{"compound": "Zr₆TiV₃Ag₂", "space_group": "I4mm, No. 107", "method": "DFT-r2SCAN", "remark": "doubtful", "volume [Å³/atom]": 19.9}
{"compound": "MgWN2", "space_group": "P63/mmc", "method": "MACE-MPA-0 (machine-learned potential)", "volume [Å³/atom]": 10.0}
{"compound": "Rb₂MgZn₂S₄", "space_group": "C2/m, No. 12", "method": "DFT (LDA)", "volume [Å³/atom]": 21.9}
{"compound": "NiCu₆", "space_group": "C2/m, No. 12", "system": "+0.75% axial strain in the [010] direction", "method": "r2SCAN+rVV10", "volume [Å³/atom]": 11.1}
{"compound": "ordered Sn₀.₅Si₆.₅Pb", "space_group": "P4̄2m, No. 111", "system": "(001) in-plane biaxial strain of +1.2%", "method": "SG4", "volume [Å³/atom]": 22.8}
{"compound": "TiMoCo₃Ga₃", "space_group": "P4̄m2, No. 115", "method": "DFT-PBEsol", "volume [Å³/atom]": 12.7}
{"compound": "Ta4Rh", "space_group": "I4/m", "method": "DFT-PBEsol", "volume [Å³/atom]": 16.8}
{"compound": "Cd₄ZnSe₃STe", "space_group": "C2, No. 5", "system": "C2 ordering, 50% unlike pairs", "method": "DFT-PBEsol", "remark": "doubtful: it relaxed to a cell whose proportions differ from the given one's by over 8%", "volume [Å³/atom]": 27.4}
{"compound": "SrAg2SeTe", "space_group": "P3m1", "system": "-3% biaxial strain in the (10-10) plane", "method": "DFT-HSE06", "volume [Å³/atom]": 26.4}
{"compound": "Cu3In2Bi", "space_group": "Amm2", "method": "DFT-PBEsol", "volume [Å³/atom]": 19.0}
{"compound": "HfVCr₂N₂", "space_group": "Amm2, No. 38", "method": "DFT-r2SCAN", "remark": "doubtful", "volume [Å³/atom]": 11.7}
{"compound": "C8H10P2", "space_group": "P21/c", "method": "r2SCAN+D3(BJ)", "volume [Å³/atom]": 11.0}
{"compound": "MgSiCo₂", "space_group": "Fm3̄m, No. 225", "method": "MS1", "volume [Å³/atom]": 11.2}
{"compound": "Hf₃Si", "space_group": "Cmcm, No. 63", "method": "SevenNet-0 (machine-learned potential)", "volume [Å³/atom]": 19.6}
{"compound": "BN", "space_group": "F-43m", "method": "DFT-PBEsol", "volume [Å³/atom]": 5.9, "expt.": "volume 5.91 Å³/atom (diffraction)"}
{"compound": "Zr₂NbReS₈", "space_group": "Imm2, No. 44", "system": "+0.75% axial strain in the [001] direction", "method": "r2SCAN+D3(BJ)", "volume [Å³/atom]": 20.3}
{"compound": "Sn3SeTe2", "space_group": "C2/c", "system": "-0.8% biaxial strain in the (001) plane", "method": "SOGGA", "volume [Å³/atom]": 28.7}
{"compound": "Sb₂AlP₂As", "space_group": "I4/mmm, No. 139", "method": "BEEF-vdW", "volume [Å³/atom]": 21.3}
{"compound": "Mg2MnIBr5", "space_group": "Cm", "system": "spins alternating (001) planes", "method": "rVV10", "volume [Å³/atom]": 28.3}
{"compound": "AgF2H", "space_group": "R-3m", "method": "DFT-PBEsol", "volume [Å³/atom]": 13.8}
{"compound": "Ru4Rh2NiAl7", "space_group": "C2/m", "system": "at 9 GPa", "method": "DFT-PBEsol", "volume [Å³/atom]": 12.4}
{"compound": "C3BrN", "space_group": "P21/m", "system": "at 4 GPa", "method": "r2SCAN+D3(BJ)", "volume [Å³/atom]": 15.0}
{"compound": "Ru₅CuAl₆", "space_group": "Cmmm, No. 65", "method": "vdW-DF3-opt1", "volume [Å³/atom]": 13.2}
{"compound": "Pd₅Si₂", "space_group": "C2/c, No. 15", "method": "DFT-r2SCAN", "volume [Å³/atom]": 14.8}
{"compound": "ScSF", "space_group": "P4/nmm, No. 129", "method": "PET-OMAD-S+D3(BJ) (machine-learned potential)", "volume [Å³/atom]": 13.0}
{"compound": "GaCl3", "space_group": "P-1", "method": "r2SCAN+D3(BJ)", "volume [Å³/atom]": 28.5, "expt.": "GaCl3 (C2/m): volume 29.31 Å³/atom (diffraction)"}
{"compound": "In₂GaAlN₄", "space_group": "P3m1, No. 156", "method": "PET-OMAD-S (machine-learned potential)", "volume [Å³/atom]": 13.2}
{"compound": "2H-ScCuO₂", "space_group": "P6₃/mmc, No. 194", "method": "TM", "volume [Å³/atom]": 12.8, "expt.": "volume 12.79 Å³/atom (300 K, diffraction)"}
{"compound": "Ge₂PbS₃", "space_group": "P3̄m1, No. 164", "method": "DFT-r2SCAN", "volume [Å³/atom]": 21.8}
{"compound": "Hf2TiSe6", "space_group": "C2/m", "system": "+0.5% uniaxial strain along [010]", "method": "HSE06+D3", "volume [Å³/atom]": 24.6}
{"compound": "Ta₂Pt₂S₆TeSe", "space_group": "Cm, No. 8", "method": "DFT-r2SCAN", "volume [Å³/atom]": 21.4}
{"compound": "Sr3Ta2TiO9", "space_group": "P-3m1", "method": "revTPSS", "volume [Å³/atom]": 12.9}